Calculated properties

As measured, MnF2 (P42/mnm) has a band gap of 9.0 eV (rutile). With r2SCANh, we obtain for rutile-type manganous fluoride (DFT+U geometry obtained with the r2SCAN functional) a computed min. direct gap of 4.26 eV.
Calculations on hexagonal DyCuGe (P6_3mc) with optB86b-vdW yield a ΔE_f of -0.7 eV/atom.
Measurements on C (Fd-3m) find a shear modulus of 535.7 GPa (diamond, 298 K, isotropic average), a Young's modulus of 1180 GPa (diamond, polycrystal, CVD), a Poisson's ratio of 0.07 (diamond, indenter), a C11 of 1076 GPa (diamond, single crystal, 293 K, ultrasonic) and a C12 of 126.6 GPa (295 K, resonant ultrasound spectroscopy). Calculations on cubic C (carbon) (Fd-3m) with revTPSS yield an effective isotropic shear modulus μ of 521 GPa, an isotropic Young's modulus of 1120 GPa, a ν (polycrystalline) of 0.0754, an elastic modulus C11 of 1053 GPa, an elastic modulus C12 of 133 GPa and an elastic modulus C13 of 133 GPa.
In the lab, Ag3PO4 (P-43n) shows a = 6.01 Å (H2_1, diffraction). Calculations on Ag3PO4 (P-43n) with HSEsol yield an a of 5.969 Å.